According to r2SCAN+U, the neutral O vacancy in Mn₃Cr₂Si₃O₁₂ garnet has a change of the net moment by a vacancy of 0.00 μB.
According to DFT (r2SCAN), Cu₁₅Te₈ (P3m1, No. 156) has a density of 7.47 g/cm³, an energy above competing phases of 20 meV/atom, a cohesive energy of 3.39 eV/atom and a states at Fermi level of 0.21 per eV per atom.
According to DFT (r2SCAN), Ba2InO3F (P4/nmm) has a formation energy of -2.8 eV/atom.
At the DFT (r2SCAN) level, BaPdP₂O₇ (P1̄, No. 2) shows a shear modulus of 15 GPa and a Young's modulus of 40 GPa.
According to r2SCAN+rVV10, lithium hexafluorotantalate (LiTaF₆) (R3̄, No. 148) has an electrons' distance to the next band at their edge of 0.07 eV, a holes' least distance to the next band, among the states near their edge of 0.00 eV, a hole mass in the lightest direction of 12.41 mₑ, a hole mass in the heaviest direction of 16.18 mₑ, a distance from the holes' edge to the other spin's of 0.00 eV and a holes' distance to the next band at their edge of 0.05 eV.
According to r2SCAN+rVV10, Nb₃GaC₂ (P6₃/mmc, No. 194) has a shear modulus of 143 GPa and a Young's modulus of 353 GPa.
At the r2SCAN+rVV10 level, K₂MnS₂ (Ibam, No. 72) shows a largest atomic moment of 4.03 μB, a magnetisation of 0.00 T and a lead of parallel spins over the best other order of -215 meV per magnetic atom. As measured, it has an ordered moment of 2.279 μB (orthorhombic K2MnS2 type, single crystal, for Mn, 4 K, single-crystal neutron diffraction).
At the r2SCAN+rVV10 level, Sr₂Zn₃As₂O₂ (I4/mmm, No. 139) shows a volume of 17 Å³/atom.
At the RPBE level, the (213) surface of Pt2Si (I4/mmm) shows a work function of 5.0 eV. When Pt2Si (I4/mmm) is measured, the work function is 5.6 eV.
According to DFT (r2SCAN), La₆BiO₁₂ (R3̄, No. 148) has a calculated band gap of 0.0 eV.
According to DFT (r2SCAN), Ti₃W (P4/mmm, No. 123) has a density of 8.10 g/cm³, an energy above competing phases of 109 meV/atom, a cohesive energy of 5.42 eV/atom and a states at Fermi level of 1.36 per eV per atom.
According to DFT (r2SCAN), V₆SiC₃ (P2₁/m, No. 11) has a surface energy of the lowest termination of the easiest face of 2.32 J/m² and a work function of the lowest termination of the easiest face of 4.30 eV.
According to DFT (r2SCAN), K₂Hf₂O₅ (Pnna, No. 52) has a bulk modulus of 96 GPa.
At the DFT (r2SCAN) level, O at an interstitial site in Ni₅B₂ (C2/c, No. 15) shows a binding energy of one added O atom of -0.39 eV, a volume that one added O atom takes up of 7.7 Å³ and a change of the cell's net moment with one O atom added of 0.00 μB.
At the r2SCAN+rVV10 level, CdSnSbAs (I2₁2₁2₁, No. 24) shows a volume of 31 Å³/atom.
At the DFT (r2SCAN) level, HfTiCu (P4/nmm, No. 129) shows a shear modulus of 60 GPa and a Young's modulus of 156 GPa.